DFT results

- cubic SrCl2 (110) surface, 22.0-Å-thick slab: SCAN computed E_g 5.33 eV [observed: bulk SrCl2 (Fm-3m): band gap = 7.5 eV (Cl K and L2)]
- cubic Rb2TeBr6, substitutional Cs on the Rb site (Cs_{Rb}), 1 out of 8: DFT (r2SCAN) substitution energy -0.25 eV
- Bi1 Li2 Lu1 S4 (010) surface in C2/m, No. 12, 9.6-Å-thick slab: PW91 CBM depth below vacuum 3.67 eV
- Ge in P43212, (001) surface, 3.6 Å film, hydrogen-capped: hybrid DFT (HSE06) (remark: doubtful: the cells may differ in a second way, such as a distortion that only some of them made, so their differences needn't come from the stated change) computed E_g 3.60 eV
- LuThAl6 in P-6m2: r2SCAN+D3(BJ)-ATM formation energy from the elements -0.41 eV per atom
- VO2(R): MACE-MPA-0 (machine-learned potential) (remark: doubtful: it relaxed to a cell whose proportions differ from the given one's by over 8%) cell volume per atom 10.3 Å³/atom [observed: volume = 9.77 Å³/atom (diffraction)]
- ordered GaAs0.75P0.25 in P-43m, No. 215: DFT (PBEsol) G_VRH 45.64 GPa, aggregate Young's modulus Y (VRH) 113.4 GPa, alloy formation enthalpy from the F-43m parent compounds GaAs and GaP 6.000 meV/atom, polycrystalline Poisson's ratio ν (Hill average) 0.242, empirical Vickers hardness estimate 6.891 GPa, polycrystalline longitudinal elastic wave velocity v_l 5.157 km s⁻¹
- MoFe2B4 in Immm, W substituting for Mo, 1 in 5: DFT (PBEsol) N(E) within ~0.4 eV of E_F 0.538 states/eV per atom, spin polarization near the Fermi level -47.99 %, total magnetization of the cell 6.585 Bohr magnetons, largest on-site spin moment 0.657 Bohr magnetons
- Br3 Cl1 H8 Li4 O4 in Pm, No. 6: DFT (PBEsol) computed E_g 4.55 eV
- ordered Sn2.5Ge0.5N4 in Pm, No. 6: DFT (PBEsol) average nearest-neighbor distance around Sn (CN = 4) 2.040 Å, average nearest-neighbor distance around Ge (CN = 4) 1.896 Å
- Hf1 S2 Se2 Ti1 in P2/m, No. 10: PBE+D3(BJ) formation energy from the elements -1.38 eV per atom
- ordered Ga0.5Al0.5P (11-20) surface in R3m, No. 160, 9.6-Å-thick slab: HSEsol ionization potential 6.03 eV